DFT results

r2SCAN+rVV10 gives the rhodium gold antimonide RhAu3Sb2 (#10) a volume of 20 Å³/atom.
DFT-r2SCAN predicts that brookite TiO2 (Pbca) has a volume of 11 Å³/atom. In the lab, it shows a volume of 10.72 Å³/atom (diffraction).
r2SCAN+rVV10 gives the potassium nickel arsenide K2NiAs2 (#63) a net magnetic moment of 0.0 μB/atom.
r2SCAN+rVV10 predicts that FePdSnGeS4 (P21/c) has a volume of 18 Å³/atom.
r2SCAN+rVV10 gives the calcium scandium bismuth nitride Ca6ScBi3N2 (#139) (spin-paired calculation) a density of 5.30 g/cm³ and a cohesive energy of 4.15 eV/atom.
DFT-r2SCAN gives La8CoFe3Ti4Si4N12 (#111) a volume of 16 Å³/atom.
DFT-r2SCAN predicts that K3CaY3Te7 (P3m1) has a net magnetic moment of 0.0 μB/atom.
r2SCAN+rVV10 gives MgMn2Te3 (P4/nmm) a calculated band gap of 0.4 eV.
r2SCAN+U predicts that Zn4NiO5 (R3m) has a formation energy of -1.6 eV/atom.
r2SCAN+rVV10 gives Co3AsP (#11) a net magnetic moment of 0.0 μB/atom.
DFT-r2SCAN gives the chromium tin germanide Cr2SnGe (#26) a volume of 18 Å³/atom.
r2SCAN+U predicts that the cobalt gallium niobium oxide CoGaNbO6 (#13) has a largest atomic moment of 1.00 μB, a magnetisation of 0.00 T and a lead of parallel spins over the best other order of -10 meV per magnetic atom.
DFT-PBEsol gives La2NbAg (P4/nmm) a net magnetic moment of 0.0 μB/atom.
DFT-r2SCAN predicts that KBaFeRu3As4 (#25) has a largest atomic moment of 2.59 μB, a magnetisation of 0.00 T, a size of the spin polarisation at Fermi level of 0.00 % and a lead of parallel spins over the best other order of -145 meV per magnetic atom.
r2SCAN+rVV10 predicts that PdSiSe3 (#65) has a density of 5.26 g/cm³ and a cohesive energy of 3.90 eV/atom.
DFT-r2SCAN predicts that Al21C2N (#150) (spin-paired calculation) has a formation energy of -0.1 eV/atom.